Calculated properties

crystal  symmetry  case  method  remark  result  lab value
BaTiAs2O8  P-3m1  -  MS0  -  direction-averaged hole mass mh (harmonic mean) 1.845 m0  -
RuAl  P4/mmm  -  PET-OMAD-S (machine-learned potential)  -  arithmetic mean of the Voigt and Reuss shear moduli 98.77 GPa; Young's modulus (Voigt–Reuss–Hill average) 255.2 GPa; ω_max(Γ) of the simulation cell 354.9 cm^-1; Hill-averaged Poisson ratio 0.292; longitudinal acoustic velocity (polycrystalline average) 6.451 km/s; polycrystalline transverse sound velocity 3.496 km/s  RuAl (Pm-3m): shear modulus 106 GPa (polycrystal, experimental column of Table 8), Young's modulus 271 GPa (polycrystal, experimental column of Table 8), Poisson's ratio 0.28 (polycrystal, experimental column of Table 8)
Ru6AlSi  P4/mmm  -  r2SCAN+rVV10  -  V/N 13.4 Å³/atom  -
HfTi2O  Cmmm  -  LAK  -  ΔHf -1.53 eV per atom  -
CsKHgTe  F-43m  -  HSE06  -  unit-cell edge length a 8.764 Å; ρ_calc 4.936 g/cc; mean nearest-neighbour distance 3.795 Å  -
FeIr7  Fm-3m  at 20 GPa  r2SCAN  not the ground state  unit-cell edge length a 7.534 Å; ρ_calc 21.77 g/cc; mean nearest-neighbour distance 2.664 Å; shortest Ir–neighbor distance in the first coordination shell 2.664 Å; longest Ir–neighbour distance in the first coordination sphere 2.664 Å; relative volume change -5.000 %  -
Rb4I3BrF4  Amm2  [001] axis strained uniaxially by +0.5%  MACE-MPA-0+D3(BJ) (machine-learned potential)  -  E_strained − E_unstrained 0.146 meV per atom; uniaxial stress (+ tensile, − compressive) 0.310 GPa  -
Sr3ZnCuO5  Imm2  -  MACE-MPA-0 (machine-learned potential)  -  Debye characteristic temperature from elastic data 429.0 K  -
ordered Mg0.5Cd0.5S0.5Te0.5  Pmm2  biaxial ε∥ = -4.5%, (001) plane  LDA  -  theoretical band gap Eg 0.61 eV  -
Mo  Im-3m  +0.8% biaxial strain in the (111) plane  revTPSS  -  V/N 15.7 Å³/atom  unstrained Mo (Im-3m): volume 15.58 Å³/atom (diffraction)
GaAlBP3  P3m1  -  PET-MAD-S 1.6 (machine-learned potential)  -  V/N 17.4 Å³/atom  -
ScAuO2  P63/mmc  -  r2SCAN+D3(BJ)-ATM  -  theoretical band gap Eg 2.23 eV  -
beta1-Cu3Al  -  -  LDA  -  lowest zone-center optical phonon frequency (negative if imaginary) 188.8 cm^-1  -
V2B3  Cmcm  -  r2SCAN+D3(BJ)  -  density of states N(E) averaged over approximately EF ± 0.2 eV 0.369 states/eV per atom  -
MnSiO3  R-3  -  PBEsol+DMFT  -  max. long-lived d moment (PM state) 4.844 μB; largest instantaneous d-shell moment m_inst 4.859 μB  -
Ca3AlN3  P4/mmm  -  SG4  -  theoretical band gap Eg 0.00 eV  -